W3MoO12 in I4mm, -0.5% biaxial strain in the (001) plane
functional: HSE06@PBE
calculated band gap E_g: 2.00 eV

orthorhombic KCuZrS3 in Cmcm, No. 63, -1% (100) biaxial strain
functional: DFT-PBE
calculated band gap E_g: 0.69 eV
measured: KCuZrS3 (Cmcm): optical gap = 1.4 eV (at an unstated temperature, by diffuse reflectance, on a powder)

trigonal In2S3 in P-3m1, No. 164, +1% (0001) biaxial strain
functional: DFT-PBEsol
calculated band gap E_g: 0.37 eV
measured: In2S3 (γ, P-3m1): optical gap = 1.88 eV (300 K, As-doped, absorption)

WMo3S4Se4 in P3m1
functional: HSE06@PBE
calculated band gap E_g: 0.95 eV

cubic K2TaNbO6 in Fm-3m, No. 225
functional: LAK
calculated band gap E_g: 2.45 eV
measured: KTa0.5Nb0.5O3 (alloy): band gap = 3.6 eV

orthorhombic Au6InSn in Pmm2, No. 25, in the Cu6InSn lattice
functional: DFT-r2SCAN
calculated band gap E_g: 0.00 eV

PtCoO2 delafossite, ε_[11-20] = -4.5%, uniaxial
functional: DFT-PBEsol
calculated band gap E_g: 0.00 eV
measured: unstrained PtCoO2 (delafossite 3R, R-3m): band gap = 0 eV (metallic, no gap)

cubic SrCaHfSnO6 in F-43m, No. 216
functional: DFT-r2SCAN
calculated band gap E_g: 4.68 eV